First-principles data

According to HSE06@PBE, willemite-II Si3N4 (I-43d) (+3% uniaxial strain along [001]) has a calculated minimum direct energy gap of 5.653 eV. Measurements on unstrained Si3N4 (cubic spinel, Fd-3m) find a band gap of 4.8 eV (powder, soft X-ray absorption and emission spectroscopy).
According to DFT (PBE), Sb2NAs (P-4m2) has a V/N of 25.0 Å³ per atom.
According to DFT (PBEsol), matlockite-type SrFBr (-2% uniaxial strain along [110]) has a conduction-band effective mass of 0.33 m_0.
According to AM05, Hf2ZrNbO8 (Pmm2) (+1.5% uniaxial strain along [100]) (remark: doubtful) has a DOS near E_F (about ±0.4 eV) of 0.257 states/eV per atom.
According to DFT (PBEsol), Li3Mg3Ag2 (Amm2) has a largest Mg–ligand distance in the first coordination shell of 3.067 angstrom.
At the DFT (PBE) level, ordered ZnS0.5Se0.5 (P-4m2) (+1% biaxial strain in the (001) plane) shows a V/N of 22.0 Å³ per atom.
According to DFT (PBEsol), ordered In0.75Ga0.25N (C2/m) (-1.6% biaxial strain in the (001) plane) (remark: doubtful) has a conduction-band effective mass of 0.10 m_0.
According to DFT (PBE), In2Au2O3S3 (C2) has a ΔH_f of -0.48 eV atom⁻¹.
At the PBE+SOC level, In2GaP3 (Imm2) (+1.5% uniaxial strain along [100], other dimensions held) shows a calculated electronic band gap of 0.97 eV.
According to GLLB-SC, a nanosheet of ordered GeS1.5Se0.5 (on the lattice of Sn2S3Se) has a calculated minimum direct energy gap of 1.407 eV.
At the DFT (LDA) level, ordered Ge2.5Si0.5N4 (I-4) (+1.2% biaxial strain in the (001) plane) shows a conduction-band effective mass of 0.27 m_0.
According to PET-OMAD-S (machine-learned potential), Sr2HfTiO6 (Fm-3m) (remark: doubtful: the cells may differ in a second way, such as a distortion that only some of them made, so their differences needn't come from the stated change) has a total energy with respect to the Pmm2-ordered phase of -9.253 meV atom⁻¹.
At the PBE+D3(BJ) level, Mo2SSe2Te (P3m1) shows a V/N of 20.1 Å³ per atom.
At the PET-MAD-S 1.6 (machine-learned potential) level, C49 titanium digermanide shows a ΔH_f of -0.41 eV atom⁻¹.
At the DFT (LDA) level, HfZr2S6 (P-3m1) (-3.6% biaxial strain in the (10-10) plane) shows a calculated electronic band gap of 0.00 eV.
At the SevenNet-l3i5 (machine-learned potential) level, Ta2NbN3 (R32) (-1.6% biaxial strain in the (10-10) plane) shows a V/N of 10.8 Å³ per atom.
According to PET-OMAD-S (machine-learned potential), tantalum (Ta) (Im-3m) has a V/N of 17.7 Å³ per atom. Experimentally, it has a volume of 18.01 Å³/atom (diffraction).
According to MACE-MPA-0 (machine-learned potential), ordered Ga0.5Al0.5P (Ima2) has a total energy with respect to the R3m-ordered phase of -0.762 meV atom⁻¹.
At the DFT (PBEsol) level, Ca3Cu2O4Cl2 (I4/mmm) (-0.5% biaxial strain in the (001) plane) (remark: doubtful) shows a DOS near E_F (about ±0.4 eV) of 0.145 states/eV per atom.
According to HSE06@PBE, ordered Sn0.5Si0.5C (P-4m2) (-1.5% biaxial strain in the (110) plane) has a calculated minimum direct energy gap of 2.776 eV.
According to DFT (PBEsol), Ta2Nb4AsP5 (Imm2) has a V/N of 15.8 Å³ per atom.
At the DFT (PBE) level, Pd5PbGa (R3m) shows a crystal density of 11.42 g/cm^3, an avg. NN distance r_NN of 2.652 angstrom, a lattice parameter a of 4.464 angstrom, a unit cell dimension c of 20.44 angstrom and an average Ga-site bond length (11 nearest neighbors) of 2.844 angstrom.
At the DFT (PBE) level, a nanosheet of tantalum disulfide (TaS2) shows an electron work function of 5.94 eV.
According to MACE-MPA-0 (machine-learned potential), SbAlO3 (R3m) has a V/N of 12.1 Å³ per atom.